DFT results

| Formula | Symmetry | Case | Functional | Remark | Result | experiment |
|---|---|---|---|---|---|---|
| cubic magnesium telluride | F-43m | - | HSE06 | - | theoretical energy gap 3.27 eV | band gap = 3.6 eV |
| orthorhombic Ga3AlP2N2 | Pmm2 | - | LAK | doubtful: it includes the strain energy of another functional's geometry | Ga3AlN4–Ga3AlP4 mixing energy (Pmm2 endmembers as reference) 272.4 meV/atom | - |
| orthorhombic ScRhPtPd | Pmmm | - | MACE-MPA-0 (machine-learned potential) | - | bulk modulus 159 GPa | - |
| tetragonal VCrRu2 | P4/mmm | - | BLYP | doubtful: the cell and its end members may not have kept one structure | VRu–CrRu mixing energy (Pm-3m endmembers as reference) -37.11 meV/atom | - |
| cubic Fr2AgBiBr6 | Fm-3m | - | PBEsol | - | highest phonon frequency at q = 0 for the cell used in the calculation 172.3 1/cm; Poisson's ratio (Voigt–Reuss–Hill average) 0.337; polycrystalline longitudinal elastic wave velocity v_l 2.614 km s⁻¹; shear sound speed (polycrystalline) 1.296 km s⁻¹; θ_D from elastic constants 132.1 K | - |
| orthorhombic OsPt5 | Cmmm | - | mBEEF | - | density of states within about 0.2 eV of the Fermi energy 1.190 states/eV per atom | - |
| rhombohedral ordered AlP0.5As0.5 | R3m | - | PBEsol | - | E_f -0.50 eV per atom | - |
| triclinic Au2ZnGeTe2Se2 | P1 | - | r2SCAN | - | calculated density 7.122 g/cm³; mean nearest-neighbor separation 2.471 Å; cell parameter a 6.513 Å; cell parameter along the b axis 6.585 Å; c-axis length 6.681 Å; mean Au-site bond distance (CN = 4) 2.858 Å | - |
| orthorhombic Hf2Ta2C3N | Pmmm | - | LDA | - | density of states within about 0.2 eV of the Fermi energy 0.221 states/eV per atom | - |
| B27 titanium monosilicide | - | +1% (001) biaxial strain | WC | - | density of states within about 0.2 eV of the Fermi energy 0.312 states/eV per atom | - |
| Ga5AlN6 | P31m | - | PBEsol | - | theoretical minimum direct energy gap 2.237 eV | - |
| cubic Mn2CoGa | F-43m | +2.4% (111) biaxial strain | LAK | - | density of states within about 0.2 eV of the Fermi energy 0.670 states/eV per atom; mean Fermi velocity ⟨v_F⟩ 3.280 10⁵ m/s; spin polarization near the Fermi level -43.00 %; highest spin moment of any atom 3.692 μ_B | - |
| trigonal La3Te2S | P-3m1 | - | SCAN+rVV10 | - | E_f -1.98 eV per atom | - |
| monoclinic Ga2S2Te | Cc | - | LDA | - | bulk modulus 34 GPa | - |
| monoclinic ScHfTi2C4 | P2/m | - | PBEsol | - | θ_D from elastic constants 704.4 K | - |
| tetragonal Ba2HfS4 | I4/mmm | -0.75% (001) biaxial strain | HLE16 | doubtful | mean clamped-ion dielectric constant 5.760; static refractive index n(0) averaged over directions 2.400 | - |